* NbTaN2 in Pmm2: DFT-r2SCAN a 2.880 angstrom, length of lattice vector b 2.945 angstrom, lattice constant c 5.101 angstrom, volumetric mass density 11.58 g/cm³, average nearest-neighbor distance 2.217 angstrom
* In7NP6 in R3m: DFT-r2SCAN a 4.092 angstrom, lattice constant c 70.22 angstrom, volumetric mass density 4.909 g/cm³, average nearest-neighbor distance 2.470 angstrom
* GeS2 in I-42d, -1.2% uniaxial strain along [110]: DFT-r2SCAN a 5.619 angstrom, lattice constant c 9.102 angstrom, volumetric mass density 3.160 g/cm³, average nearest-neighbor distance 2.226 angstrom, minimum first-shell coordination distance d_min of Ge 2.226 angstrom, maximum first-shell bond length around germanium 2.227 angstrom [experiment: unstrained GeS2 (II, I-42d): a = 5.48, c = 9.14 Å; unstrained GeS2 (orthorhombic, Fdd2): density = 3.01 g/cm³ (298 K)]
* Cs4SSe in R-3m: DFT-r2SCAN a 5.869 angstrom, lattice constant c 28.78 angstrom, volumetric mass density 3.729 g/cm³, average nearest-neighbor distance 3.558 angstrom, average bond length from Cs to its 4 closest atoms 3.595 angstrom
* InTi4C2P in P-6m2: DFT-r2SCAN a 3.159 angstrom, lattice constant c 12.81 angstrom, volumetric mass density 5.420 g/cm³, average nearest-neighbor distance 2.296 angstrom
* PbSnSSe in R3m, +0.8% uniaxial strain along [1-100]: DFT-r2SCAN a 4.261 angstrom, lattice constant c 41.64 angstrom, volumetric mass density 6.681 g/cm³, average nearest-neighbor distance 2.884 angstrom, minimum first-shell coordination distance d_min of S 2.812 angstrom, maximum first-shell bond length around sulfur 3.102 angstrom
* Zn5Hg3S5Se3 in P3m1: DFT-r2SCAN a 3.989 angstrom, lattice constant c 26.69 angstrom, volumetric mass density 5.985 g/cm³, average nearest-neighbor distance 2.415 angstrom, minimum first-shell coordination distance d_min of Se 2.436 angstrom, maximum first-shell bond length around selenium 2.625 angstrom
* 3R-MoSe2 in R3m, +2.4% biaxial strain in the (0001) plane: r²SCAN+D3(BJ) a 3.385 angstrom, lattice constant c 19.17 angstrom, volumetric mass density 6.649 g/cm³, average nearest-neighbor distance 2.544 angstrom, minimum first-shell coordination distance d_min of Mo 2.544 angstrom, maximum first-shell bond length around molybdenum 2.545 angstrom [experiment: unstrained MoSe2 (3-layer polytype, R3m): a = 3.292, c = 19.392 Å (powder); unstrained MoSe2 (hexagonal, P63/mmc): density = 6.9 g/cm³ (298 K)]
* GaCuNiSr in R3m: DFT-r2SCAN a 4.193 angstrom, lattice constant c 15.76 angstrom, volumetric mass density 5.805 g/cm³, average nearest-neighbor distance 2.564 angstrom
* CuGeAs2 in I-42d: DFT-r2SCAN a 5.583 angstrom, lattice constant c 10.91 angstrom, volumetric mass density 5.588 g/cm³, average nearest-neighbor distance 2.374 angstrom, average bond length from Ge to its 4 closest atoms 2.452 angstrom
* delafossite silver aluminate in R-3m, -0.5% biaxial strain in the (0001) plane: DFT-r2SCAN a 2.865 angstrom, lattice constant c 18.40 angstrom, volumetric mass density 6.353 g/cm³, average nearest-neighbor distance 1.961 angstrom, minimum first-shell coordination distance d_min of O 1.911 angstrom, maximum first-shell bond length around oxygen 2.110 angstrom [experiment: unstrained AgAlO2 (3-layer polytype, R-3m): a = 2.89, c = 18.27 Å (powder)]
* Ge5Si in I-4m2, -0.8% biaxial strain in the (001) plane: DFT-HSE06 a 3.947 angstrom, lattice constant c 16.98 angstrom, volumetric mass density 4.911 g/cm³, average nearest-neighbor distance 2.422 angstrom, minimum first-shell coordination distance d_min of Ge 2.404 angstrom, maximum first-shell bond length around germanium 2.443 angstrom